At the r²SCAN level, CsAg2RhF6 [R-3] shows a static dielectric constant of 6.4.

According to r²SCAN, Ag3Al2GaO6 [C2/m] has a static dielectric constant of 10.2.

At the r²SCAN+D3(BJ)-ATM level, Mg6GeO8 [Fm-3m] shows a static dielectric constant of 8.5.

According to GGA-PBEsol, orthorhombic BaSi2 [Pnma] (-2% uniaxial strain along [010]) (remark: doubtful) has a static dielectric constant of 20.4.

According to r²SCAN, rhombohedral LaGaO3 has a static dielectric constant of 30.7. In experiments on LaGaO3 (Pnma), the static permittivity is 27 (by microwave measurement, on a polycrystal).

At the GGA-PBEsol level, Bi2ScAlO6 [R3] shows a static dielectric constant of 46.2.

According to r²SCAN, CaV2O6 [C2/m] (-1.5% biaxial strain in the (001) plane) has a static dielectric constant of 10.5. As measured, unstrained CaV2O6 (monoclinic, C2/m) has a static permittivity of 10.2 (ceramic, microwave frequency, 95.5% dense).

At the r²SCAN level, CdMgZnSSe2 [Cc] (under uniaxial strain of +1.5% in the [010] direction, other dimensions fixed) shows a static dielectric constant of 8.6.